First-principles data

| Compound | Space group | Functional | Result | measured |
|---|---|---|---|---|
| CuAgS | Cmcm | r2SCAN+D4 | calculated VBM–CBM gap 0.44 eV | CuAgS (room-temperature orthorhombic (beta), Cmc21): band gap 0.9 eV (optical diffuse reflectance) |
| CoIrZr | Imma | DFT (r2SCAN) | d_max from Co to its first coordination shell 2.515 angstrom | - |